Crystal, Space group, System, measured, Theory, Mean atomic volume [A^3/atom]
MnP-type MoAs, Pnma, +0.75% uniaxial strain along [010], -, PBEsol, 16
V3Si, "I-42m, tetragonal", -, V3Si (Pm-3n): volume 13.24 Å³/atom (diffraction), PBEsol, 13
AgSbS16F6, "C2/c, monoclinic", 1.5 GPa, AgSbS16F6 (C2/c) at ambient pressure: volume 21.92 Å³/atom (diffraction), r2SCAN+D3(BJ)-ATM, 20
Li2HgSnSSe3, Cm, -, -, PBEsol, 25